Calculated properties

crystal & symmetry & system & measured & theory & theoretical electronic band gap [eV] \\
\hline
post-perovskite GeMgO$_3$ & - & +1% biaxial strain in the (001) plane, other dimensions held & unstrained GeMgO3 (Pbca): optical gap 5.68 eV (polycrystal, 295 K, diffuse reflectance) & DFT-PBEsol & 2.51 \\
Al$_3$Hf$_3$Pd$_2$ & P-62m & - & - & r²SCAN-L & 0.00 \\
O$_8$Sb$_2$Sr$_3$ & R-3m & -1% biaxial strain in the (0001) plane & - & GW (G₀W₀@r²SCAN) & 5.11 \\
Au$_4$FeMnZn$_2$ & P4/mmm & - & - & DFT (LDA) & 0.00 \\